Computed values

Within DFT (PBEsol), TaNb₅N₆ in C2/m, #12 (under biaxial strain of +2% in the (001) plane) (remark: doubtful) is found to have an E(ε) − E(0) of 15.80 meV atom⁻¹. Within rev-vdW-DF2, η-Hf3N2 in R-3m (+1% biaxial strain in the (0001) plane) is found to have a volume per atom of 14.0 Å^3/atom. cubic calcium zirconate in Pm-3m, #221 was studied in WC, where its CBM effective mass equals 0.50 m_e. Within DFT-LDA, Cd₃Zn₂S₃Se₂ in Cm, #8 (shear strain of +3.38% between the [001] and [010] directions) is found to have a calculated lowest direct band-gap energy E_dir of 0.828 eV. Within r2SCAN meta-GGA, Sn9Pb3O16 in C222 is found to have an a of 12.40 Å, a unit cell dimension b of 12.42 Å, a lattice constant c of 6.411 Å, a ρ_calc of 6.547 g/cm^3 and a nearest-neighbor distance averaged over all atoms of 2.132 Å. Within AM05, a 2D sheet of CuSbBr₄ is found to have a CBM effective mass of 0.37 m_e. Experiment gives unstrained CdS (F-43m) a volume of 24.81 Å³/atom (diffraction). Within DFT-LDA, zinc-blende CdS in F-43m (+2% biaxial strain in the (001) plane) is found to have a volume per atom of 24.3 Å^3/atom. Within DFT (PBEsol), inverse perovskite Sc₃InN (ε_biax = -4.5% in the (001) plane, all other strains zero) (remark: without LO-TO splitting) is found to have a highest-frequency Γ mode without LO–TO splitting of 621 cm-1.